Computed values

Ca2VAsO7 (Cm) was studied in r2SCAN, where its lattice constant a equals 7.160 Å, its lattice constant b equals 9.283 Å, its lattice constant c equals 4.926 Å, its density equals 3.297 g/cm³, its mean distance to the nearest neighbour equals 1.802 Å and its β of the conventional cell equals 102.0 °.

Within r2SCAN, Ti2NbSi2 (P4/mbm) (-3% uniaxial strain along [110]) is found to have a lattice constant a of 6.623 Å, a lattice constant c of 3.459 Å, a density of 5.363 g/cm³, a mean distance to the nearest neighbour of 2.483 Å, a shortest distance from Nb to its first shell of neighbours of 2.589 Å and a longest distance from Nb to its first shell of neighbours of 2.640 Å.

Within r2SCAN, Rb2TiCl4Br2 (I4/mmm) is found to have a lattice constant a of 7.216 Å, a lattice constant c of 10.23 Å, a density of 3.244 g/cm³ and a mean distance to the nearest neighbour of 2.667 Å.

Within r2SCAN, ordered Sc0.5In0.5N (P4/nmm) is found to have a lattice constant a of 3.245 Å, a lattice constant c of 9.182 Å, a density of 6.448 g/cm³ and a mean distance to the nearest neighbour of 2.249 Å.

NbRuNiAl (I-4m2) was studied in r2SCAN, where its lattice constant a equals 4.020 Å, its lattice constant c equals 6.928 Å, its density equals 8.294 g/cm³ and its mean distance to the nearest neighbour equals 2.653 Å.

Within PBEsol, tetragonal chalcocite (copper(I) sulfide) is found to have a lattice constant a of 4.039 Å, a lattice constant c of 10.37 Å, a density of 6.248 g/cm³ and a mean distance to the nearest neighbour of 2.263 Å. Experimentally, it has a = 3.996, c = 11.287 Å (diffraction) and a density of 5.93 g/cm³ (tetragonal, quenched high-pressure form, specific gravity).

CrB-type tantalum monoboride (+0.8% biaxial strain in the (001) plane) was studied in r2SCAN, where its lattice constant a equals 3.303 Å, its lattice constant b equals 8.756 Å, its lattice constant c equals 3.141 Å, its density equals 14.02 g/cm³, its mean distance to the nearest neighbour equals 2.141 Å and its shortest distance from Ta to its first shell of neighbours equals 2.400 Å. In experiments on TaB (Cmcm), a = 3.276, b = 8.669, c = 3.157 Å (diffraction, on the paper's own axes). In experiments on unstrained TaB (orthorhombic, Cmcm), the density is 14.2 g/cm³ (298 K).

Within r2SCAN, ordered Mg0.5Zn0.5O (R3m) is found to have a lattice constant a of 3.229 Å, a lattice constant c of 15.72 Å, a density of 4.271 g/cm³, a mean distance to the nearest neighbour of 1.967 Å, a shortest distance from Zn to its first shell of neighbours of 1.974 Å and a longest distance from Zn to its first shell of neighbours of 1.986 Å.

Within r2SCAN, Mg2ZnC3N6 (C2/m) is found to have a lattice constant a of 5.635 Å, a lattice constant b of 9.759 Å, a lattice constant c of 5.058 Å, a density of 3.008 g/cm³, a mean distance to the nearest neighbour of 1.465 Å and a β of the conventional cell of 111.7 °.

Within r2SCAN, Pb6S5Se (C2/m) is found to have a lattice constant a of 7.358 Å, a lattice constant b of 12.75 Å, a lattice constant c of 7.361 Å, a density of 7.563 g/cm³, a mean distance to the nearest neighbour of 2.980 Å and a β of the conventional cell of 109.5 °.

WCoPt (Imm2) was studied in r2SCAN, where its lattice constant a equals 2.702 Å, its lattice constant b equals 3.702 Å, its lattice constant c equals 8.181 Å, its density equals 17.77 g/cm³, its mean distance to the nearest neighbour equals 2.610 Å and its shortest distance from Pt to its first shell of neighbours equals 2.633 Å.

Within HSE06, K2AlH5 (P4/mmm) is found to have a lattice constant a of 5.849 Å, a lattice constant c of 3.629 Å, a density of 1.474 g/cm³ and a mean distance to the nearest neighbour of 2.003 Å.

Within r2SCAN, Nb3W2Mo (P2/m) (+1.5% uniaxial strain along [001]) is found to have a lattice constant a of 2.777 Å, a lattice constant b of 4.541 Å, a lattice constant c of 8.012 Å, a density of 12.20 g/cm³, a mean distance to the nearest neighbour of 2.745 Å and a shortest distance from W to its first shell of neighbours of 2.707 Å.

Within HSE06, LaAgCdSb2 (P3m1) (at 1 GPa) is found to have a lattice constant a of 4.667 Å, a lattice constant c of 7.476 Å, a density of 7.096 g/cm³, a mean distance to the nearest neighbour of 2.913 Å, a shortest distance from Cd to its first shell of neighbours of 2.851 Å and a longest distance from Cd to its first shell of neighbours of 2.877 Å.

SbNO (Cc) (-0.5% biaxial strain in the (001) plane) was studied in r2SCAN, where its lattice constant a equals 7.801 Å, its lattice constant b equals 7.801 Å, its lattice constant c equals 5.288 Å, its density equals 4.171 g/cm³, its mean distance to the nearest neighbour equals 1.931 Å and its shortest distance from Sb to its first shell of neighbours equals 1.926 Å.

moissanite-6H (silicon carbide) (+0.8% biaxial strain in the (0001) plane) was studied in r2SCAN, where its lattice constant a equals 3.102 Å, its lattice constant c equals 15.08 Å, its density equals 3.178 g/cm³, its mean distance to the nearest neighbour equals 1.891 Å, its shortest distance from C to its first shell of neighbours equals 1.889 Å and its longest distance from C to its first shell of neighbours equals 1.898 Å. Measurements on unstrained SiC (6H, P63mc) find a = 3.081, c = 15.11 Å (ceramic, X-ray diffraction). Measurements on unstrained SiC (α (6H), P63mc) find a density of 3.2 g/cm³.

Within PBEsol, La2NiZn (Amm2) (at 3 GPa) is found to have a lattice constant a of 4.366 Å, a lattice constant b of 3.849 Å, a lattice constant c of 10.74 Å, a density of 7.392 g/cm³, a mean distance to the nearest neighbour of 2.725 Å and a shortest distance from Ni to its first shell of neighbours of 2.523 Å.

InGaBAlP4 (Pm) was studied in r2SCAN, where its lattice constant a equals 6.560 Å, its lattice constant b equals 3.767 Å, its lattice constant c equals 6.649 Å, its density equals 3.724 g/cm³, its mean distance to the nearest neighbour equals 2.205 Å and its β of the conventional cell equals 110.0 °.

HfZrAl (P63/mmc) was studied in r2SCAN, where its lattice constant a equals 4.857 Å, its lattice constant c equals 5.917 Å, its density equals 8.152 g/cm³ and its mean distance to the nearest neighbour equals 2.855 Å.

Ge5SSe2Te2 (R3m) was studied in r2SCAN, where its lattice constant a equals 4.004 Å, its lattice constant c equals 53.64 Å, its density equals 5.406 g/cm³, its mean distance to the nearest neighbour equals 2.681 Å, its shortest distance from Te to its first shell of neighbours equals 2.768 Å and its longest distance from Te to its first shell of neighbours equals 3.293 Å.

Within r2SCAN, ordered Ga0.5Al0.5P (P2/m) is found to have a lattice constant a of 6.674 Å, a lattice constant b of 3.855 Å, a lattice constant c of 6.834 Å, a density of 3.169 g/cm³, a mean distance to the nearest neighbour of 2.300 Å and a β of the conventional cell of 109.0 °.

Al3NAs2 (I-4m2) was studied in r2SCAN, where its lattice constant a equals 3.726 Å, its lattice constant c equals 15.31 Å, its density equals 3.825 g/cm³, its mean distance to the nearest neighbour equals 2.213 Å, its shortest distance from As to its first shell of neighbours equals 2.388 Å and its longest distance from As to its first shell of neighbours equals 2.395 Å.

Within r2SCAN, Ni3In (P63/mmc) (+1.5% biaxial strain in the (11-20) plane) is found to have a lattice constant a of 5.330 Å, a lattice constant c of 4.247 Å, a density of 9.381 g/cm³, a mean distance to the nearest neighbour of 2.511 Å, a shortest distance from Ni to its first shell of neighbours of 2.476 Å and a longest distance from Ni to its first shell of neighbours of 2.851 Å. Experiment gives unstrained Ni3In (DO19, P63/mmc) a = 5.33, c = 4.25 Å.

Within r2SCAN, V2In (I4/mmm) is found to have a lattice constant a of 3.184 Å, a lattice constant c of 9.394 Å, a density of 7.557 g/cm³, a mean distance to the nearest neighbour of 2.626 Å, a shortest distance from In to its first shell of neighbours of 2.887 Å and a longest distance from In to its first shell of neighbours of 3.184 Å.

rutile germanium dioxide (P42/mnm) was studied in r2SCAN, where its lattice constant a equals 4.414 Å, its lattice constant c equals 2.878 Å, its density equals 6.197 g/cm³, its mean distance to the nearest neighbour equals 1.881 Å, its shortest distance from Ge to its first shell of neighbours equals 1.881 Å and its longest distance from Ge to its first shell of neighbours equals 1.909 Å. Experiment gives it a = 4.396 Å (298 K, X-ray powder diffraction) and a density of 6.239 g/cm³ (α, tetragonal, 293 K).

SrPbSn2O6 (Imm2) was studied in PBEsol, where its lattice constant a equals 5.732 Å, its lattice constant b equals 8.050 Å, its lattice constant c equals 5.795 Å, its density equals 7.804 g/cm³ and its mean distance to the nearest neighbour equals 2.153 Å.

Within r2SCAN, B1 hafnium carbide is found to have a lattice constant a of 4.641 Å, a density of 12.66 g/cm³ and a mean distance to the nearest neighbour of 2.320 Å. When it is measured, a = 4.641 Å and the density is 12.7 g/cm³ (face-centred cubic, theoretical density).

HfPdCuIn (Imm2) was studied in r2SCAN, where its lattice constant a equals 4.561 Å, its lattice constant b equals 4.564 Å, its lattice constant c equals 6.468 Å, its density equals 11.43 g/cm³, its mean distance to the nearest neighbour equals 2.794 Å and its mean distance from Cu to its 8 nearest neighbours equals 2.796 Å.

NbSnS2Se2 (P-6m2) was studied in r2SCAN+D3(BJ), where its lattice constant a equals 3.524 Å, its lattice constant c equals 12.33 Å, its density equals 5.431 g/cm³, its mean distance to the nearest neighbour equals 2.606 Å, its shortest distance from Se to its first shell of neighbours equals 2.688 Å and its longest distance from Se to its first shell of neighbours equals 2.688 Å.

ZrPt2Ni (P4/mmm) was studied in r2SCAN, where its lattice constant a equals 3.952 Å, its lattice constant c equals 3.899 Å, its density equals 14.72 g/cm³, its mean distance to the nearest neighbour equals 2.776 Å and its mean distance from Zr to its 12 nearest neighbours equals 2.782 Å.

PbCd3Se3Te (Pmm2) (+1.5% biaxial strain in the (010) plane) was studied in r2SCAN, where its lattice constant a equals 4.546 Å, its lattice constant b equals 8.988 Å, its lattice constant c equals 6.537 Å, its density equals 5.651 g/cm³, its mean distance to the nearest neighbour equals 2.724 Å and its shortest distance from Se to its first shell of neighbours equals 2.659 Å.

Ca2BiSbO6 (R-3) was studied in r2SCAN, where its lattice constant a equals 5.875 Å, its lattice constant c equals 14.13 Å, its density equals 5.979 g/cm³, its mean distance to the nearest neighbour equals 2.096 Å and its mean distance from Ca to its 6 nearest neighbours equals 2.430 Å.